formula  symmetry  system  functional  volume per atom [Å³ per atom]  expt.
Hf3Ti5N8  No. 10  +1% biaxial strain in the (001) plane  PET-OMat-S (machine-learned potential)  10.6  -
rock-salt YbSe  -  +1% biaxial strain in the (001) plane  PET-OMat-S+D3(BJ) (machine-learned potential)  22.1  unstrained YbSe (Fm-3m): volume 22.67 Å³/atom (diffraction)
Hg4Te3Se  No. 215  -  LDA  32.2  -
Hf2TiVO8  No. 10  -  SevenNet-l3i5 (machine-learned potential)  11.6  -
TaSi  No. 225  -  MACE-MPA-0 (machine-learned potential)  16.3  -
CoPt2Ni  No. 8  -  PBEsol  13.0  -
HfZr3O8  No. 21  -  PBE  14.5  -
ZnS  No. 186  +0.8% biaxial strain in the (0001) plane  PET-MAD-S 1.6 (machine-learned potential)  19.8  unstrained ZnS (8-layer polytype, P63mc): volume 19.71 Å³/atom (diffraction)
PtPdCo4  No. 166  -  PET-OMat-S (machine-learned potential)  13.7  -
NbP  No. 187  -1.5% biaxial strain in the (10-10) plane  PET-OMAD-S (machine-learned potential)  15.3  -
Bi2CoNiO6  P4mm  -1% uniaxial strain along [001]  rev-vdW-DF2  11.5  -
Na2PtC2  No. 164  -  r2SCAN  18.1  -
Ba2FeMoO6  I4/mmm  -  PBEsol  13.0  Ba2FeMoO6 (Fm-3m): volume 13.13 Å³/atom (diffraction)
Pd2AuIn  No. 225  -  PBE  17.2  -
LiCrO2  No. 12  -  SCAN  8.7  LiCrO2 (R-3m): volume 8.76 Å³/atom (diffraction)
PbHfO2S  No. 123  -  RPBE  18.2  -
LaScAl2O6  No. 44  +4.5% biaxial strain in the (010) plane  PET-OMat-S+D3(BJ) (machine-learned potential)  10.9  -
AlB7N6P2  No. 8  at 3 GPa  PBE+D3(BJ)  10.0  -
TiSi2O6  No. 21  at 12 GPa  PET-OMat-S (machine-learned potential)  14.4  -
Cd3B2Sn3C2  No. 187  +0.8% biaxial strain in the (0001) plane  PBE  18.5  -
Fe5CoNi4  P2/m  +1% biaxial strain in the (001) plane  PBEsol  10.9  -
WSSe  No. 164  -  LDA  18.3  -
Li4GeO4  No. 63  -  PBEsol  9.6  volume 9.60 Å³/atom (diffraction)
MnFe2  Fmmm  -1.5% biaxial strain in the (001) plane  PBE  11.1  -
beta-GaS  P63/mmc  started as P63/mmc  PBEsol+D3  21.0  volume 21.57 Å³/atom (diffraction)
CdZnS2  P3m1  -  PET-OMat-S (machine-learned potential)  23.1  -
Sn2STe  P4/mmm  -  PBE  29.3  -
NdZn2Si2  No. 139  at 4 GPa  PBEsol  16.6  -
Sm2Fe3Ge  No. 194  -  PBE  17.3  -
PtCoFe6  No. 166  -  EAM (force field)  11.5  -
CdZnSSe  Pmm2  -  LDA  22.9  -
In2AlP3  No. 156  -  LDA  23.2  -